Calculated properties

(010) B₃SbAs₂ surface (Imm2), d_slab = 5.2 Å
functional: r2SCAN meta-GGA
E_vac − EF: 5.20 eV

(110) 3C-SiC surface, H-terminated 9.3 Å slab
functional: DFT (PBE)
IP: 5.09 eV

theta-TaN (P-6m2), (11-20) surface, 10.2 Å film
functional: PW91
remark: doubtful: it includes the strain energy of another functional's geometry
γ_surf: 3.30 J/m²

(001) MnFe₂CoNi₂ surface (P2/m), d_slab = 18.3 Å
functional: DFT (PBE)
net spin moment: 1.99 μB per atom

TiTa₂AlC₂ (P3m1)
functional: DFT (PBEsol)
DOS within ~0.4 eV of EF: 0.332 states/eV per atom

(010) Hf₄NbC₃N₂ surface (Imm2), d_slab = 9.0 Å
functional: PET-OMAD-S (machine-learned potential)
γ_surf: 1.69 J/m²

In₃GaAs₄ (P4̄3m), Sn replacing Ga (SnGa), 1-in-4 replacement
functional: DFT (PBE)
remark: doubtful
substitutional energy: 0.81 eV

Ti₄CN₃ (P4/mmm)
functional: PET-OMat-S (machine-learned potential)
formation energy per atom: -1.58 eV/atom

(110) AuIn₄ surface (Ccce), d_slab = 11.4 Å
functional: SevenNet-0 (machine-learned potential)
γ_surf: 0.35 J/m²

RuCo3Ni2 (Pmmm)
functional: r2SCAN meta-GGA
DOS within ~0.2 eV of EF: 1.055 states/eV per atom
spin polarisation of the electronic states near the Fermi level: -45.67 %
maximum site-projected spin moment: 1.958 Bohr magnetons

RbKSr6 (P-6m2)
functional: PET-OMat-S (machine-learned potential)
formation energy per atom: 0.11 eV/atom

rh-In₂O₃, Si replacing In (SiIn), 1-in-12 replacement
functional: AM05
remark: doubtful: it includes the strain energy of another functional's geometry
substitutional energy: -1.39 eV

(101̄0) Mg₂Pb surface (P3̄m1), d_slab = 5.9 Å
functional: r2SCAN meta-GGA
mean NN distance: 2.958 angstrom
film thickness t from the outermost nuclear positions: 3.428 angstrom
smallest interatomic separation: 2.953 angstrom

TaWTe₄ (P6̄m2), ε_biaxial = -3%, strain plane (0001)
functional: rev-vdW-DF2
cell parameter a: 3.496 angstrom
c: 14.21 angstrom

rock-salt TiN (Fm-3m), C substituting for N, 1 in 16
functional: PW91
remark: doubtful: it includes the strain energy of another functional's geometry
substitutional energy: 1.55 eV

HfZrTi2O8 (P2)
functional: MACE-MPA-0 (machine-learned potential)
energy relative to the composition-weighted average of HfTiO₄ and ZrTiO₄ in their P2/c forms: 0.039 meV/atom

Co₂Ni₂Cu, (001) film, approximately 12 Å thick, indexed in the ordered unit cell, with Pt on the outermost Co sites
functional: DFT (PBEsol)
DOS within ~0.2 eV of EF: 1.339 states/eV per atom
spin polarisation of the electronic states near the Fermi level: -52.00 %
maximum site-projected spin moment: 1.693 Bohr magnetons

WMoSe4 (Cc), sheet, 2 layers
functional: HSE06@PBE
theoretical energy gap: 1.71 eV
measured: Mo0.5W0.5Se2 (monolayer, P63/mmc): optical gap = 1.65 eV (monolayer, 12 K, photoluminescence)

(112̄0) GaAlNAs surface (P3m1), d_slab = 9.0 Å
functional: DFT (PBE)
IP: 4.77 eV

(0001) α-Ga₂O₃ surface (R3̄c), d_slab = 9.0 Å
functional: DFT-LDA
theoretical energy gap: 2.84 eV
measured: bulk Ga2O3 (α, corundum, R-3c): band gap = 5.1 eV

Si₃C (Pmn2₁)
functional: DFT (PBEsol)
mean atomic volume: 14.7 Å^3/atom

HfZrSe2Te2 (C2/m), sheet, 1 layer
functional: DFT-LDA
E_vac − EF: 5.15 eV

Au2CuSn3 (P-3m1), As substituting for Sn (site 1 of 3), 1 in 18
functional: r2SCAN meta-GGA
DOS within ~0.4 eV of EF: 0.328 states/eV per atom

WMo3N4 (Cm)
functional: r2SCAN meta-GGA
cell parameter a: 10.03 angstrom
unit cell dimension b: 5.715 angstrom
c: 5.636 angstrom

YIn₂GaN₄ (Cm)
functional: r²SCAN+D3(BJ)
mean atomic volume: 15.0 Å^3/atom

In3PSb2 (Cm), neutral In vacancy (next to 2 P and 2 Sb), 30-atom cell
functional: r2SCAN meta-GGA
theoretical largest gap near EF: 0.348 eV
theoretical HOMO-LUMO energy gap ΔEHL: 0.000 eV

GaS (R3̄m), sheet, layer count 1
functional: vdW-DF-C09
CBM depth below vacuum: 3.50 eV

(100) t-ZrO₂ surface, d_slab = 7.2 Å
functional: DFT (PBE)
remark: doubtful: the cells may differ in a second way, such as a distortion that only some of them made, so their differences needn't come from the stated change
CBM depth below vacuum: 2.56 eV
measured: ZrO2 (phase not stated): electron affinity = 2.5 eV

(112̄0) PbSnSSe surface (R3m), d_slab = 4.3 Å
functional: DFT (PBE)
IP: 4.71 eV

SnSi₅C₃Ge₃ (P1)
functional: r2SCAN meta-GGA
cell parameter a: 3.552 angstrom
unit cell dimension b: 6.196 angstrom
c: 9.536 angstrom

HfSnO₄ (Cmmm)
functional: DFT (PBEsol)
mean atomic volume: 12.4 Å^3/atom

α-ThSi2-type SrSi₂
functional: rev-vdW-DF2
theoretical energy gap: 0.00 eV
measured: SrSi2 (P4132): band gap = 0.04 eV (infrared optical conductivity)